First-principles data

crystal  space group  system  method  remark  result  lab value
monoclinic strontium orthosilicate  -  substitutional Ir impurity at the Si site (Ir_Si), 1-in-4 replacement  r2SCAN+rVV10  doubtful: the result may have an error that comes from the set-up or the analysis  largest on-site spin moment 1.300 μ_B  -
monoclinic Ca2CrNbO6  P21/c  (0 1 0) surface, 8.2 Å thin film  DFT-HSE06  not the ground state  largest on-site spin moment 2.576 μ_B  -
CsMnBiCl6  P312  (11-20) surface, 6.8 Å film  r2SCAN+rVV10  -  largest on-site spin moment 4.403 μ_B  -
hexagonal Ba3SrTa2O9  P63/m  neutral Ba monovacancy (V_Ba) (6-fold site), 30-atom simulation cell  DFT-PBEsol  -  largest on-site spin moment 0.259 μ_B  -
triclinic copper fluorosilicate (CuSiF6)  P-1  -  r2SCAN+D4  -  largest on-site spin moment 0.825 μ_B  -
EuOF  R-3m  (0001) surface, 6.4 Å film  DFT-r2SCAN  -  largest on-site spin moment 5.913 μ_B  -
Na2AcYS4  P2/m  As substituting for S (next to 2 Ac, 3 Na and 1 Y), 1 in 16  vdW-DF2  doubtful: differences from other cells or methods may come from unequal k-meshes, smearings or other settings  largest on-site spin moment 0.303 μ_B  -
M-YTaO4  C2/c  As substituting for O (3-fold site), 1 in 16  DD-PBE0  doubtful: differences from other cells or methods may come from unequal k-meshes, smearings or other settings  largest on-site spin moment 0.316 μ_B  -
trigonal TlCrOsO6  P312  (11-20) surface, 10.2 Å thin film  PBEsol+U  -  largest on-site spin moment 2.550 μ_B  -
CrO2  Pnma  S substituting for O (site 2 of 2), 12.5% S  M06-SX  -  largest on-site spin moment 2.800 μ_B  -
tetragonal FrMnSb  P4/nmm  -  DFT-PBEsol  -  largest on-site spin moment 3.875 μ_B  -
Sr3InCrO6  R-3c  -  DFT-PBEsol  not the ground state  largest on-site spin moment 2.434 μ_B  -
hexagonal La3VAlS7  P63  -  DFT-r2SCAN  not the ground state  largest on-site spin moment 2.444 μ_B  -
BaLa2FeS5  I4/mcm  -  DFT-r2SCAN  -  largest on-site spin moment 3.330 μ_B  -
UCu2P2O10  C2/m  -  DFT-r2SCAN  -  largest on-site spin moment 0.715 μ_B  -
tetragonal SmBiO2Br2  P4mm  -  DFT-r2SCAN  -  largest on-site spin moment 4.879 μ_B  -
tetragonal copper aluminate (CuAl2O4)  I41/amd  -  HSEsol  -  largest on-site spin moment 0.812 μ_B  -
WV2O6  P42/mnm  (100) surface, 9.3 Å film  DFT-HSE06  doubtful: the run may have ended in a false, metastable or unconverged electronic or spin state  largest on-site spin moment 1.591 μ_B  -
monoclinic NaMn3O6  C2/m  -  MS0  -  largest on-site spin moment 2.456 μ_B  -
LaSi2TaO8  I-4  neutral Si interstitial, 24-atom cell  vdW-DF-C09  doubtful: a missing or small moment may come from starting with too little spin, or none  largest on-site spin moment 0.001 μ_B  -
monoclinic TiMnO4  P2/c  (0 0 1) surface, 7.3 Å thin film  DFT-HSE06  not the ground state  largest on-site spin moment 2.699 μ_B  -
BaCoS2O8  R-3  -  Hartree-Fock  -  largest on-site spin moment 2.861 μ_B  -
rhombohedral copper chromium disulfide (CuCrS2)  R3m  -  AM05  -  largest on-site spin moment 2.949 μ_B  ordered moment 2.37 μB (for Cr, by neutron diffraction)
orthorhombic LiEuO2  Pnma  (1 0 0) surface, 11.3 Å thin film  DFT-r2SCAN  -  largest on-site spin moment 6.053 μ_B  -
orthorhombic Sr2FeO3  Immm  -  DFT-HSE06  -  largest on-site spin moment 3.647 μ_B  Sr2FeO3 (phase not stated): ordered moment 3.1 μB (for Fe)
monoclinic Eu2CN2Cl2  C2/m  (1 0 0) surface, 9.4 Å thin film  DFT-r2SCAN  -  largest on-site spin moment 6.837 μ_B  -
rhombohedral Na2TiTeO6  R-3  neutral Ti-on-Te antisite (Ti_Te), 40-atom simulation cell  r2SCAN+rVV10  -  largest on-site spin moment 0.204 μ_B  -
SrMnF5  C2/c  -  GAM  not the ground state  largest on-site spin moment 3.807 μ_B  -
orthorhombic DySI  Pmmn  2D slab, number of layers: 1  DFT (LDA)  not the ground state  largest on-site spin moment 5.017 μ_B  -
rhombohedral gadolinium aluminate (GdAlO3)  R-3c  -  PBEsol+SOC  doubtful  largest on-site spin moment 6.745 μ_B; maximum absolute local orbital moment 0.016 μ_B  GdAlO3 (Pnma): ordered moment 6.1 μB (for Gd, below 0.83 of the Néel temperature, neutron diffraction)
trigonal Cs2IrPdO6  P-3m1  -  DFT (LDA)  not the ground state; doubtful: the moment doesn't fit the electron count, so bands are partly filled on this k-mesh  largest on-site spin moment 1.278 μ_B  -
tetragonal chromium(II) bromide (CrBr2)  P42/mnm  (0 0 1) surface, 9.4 Å thin film  DFT-HSE06  -  largest on-site spin moment 3.799 μ_B  -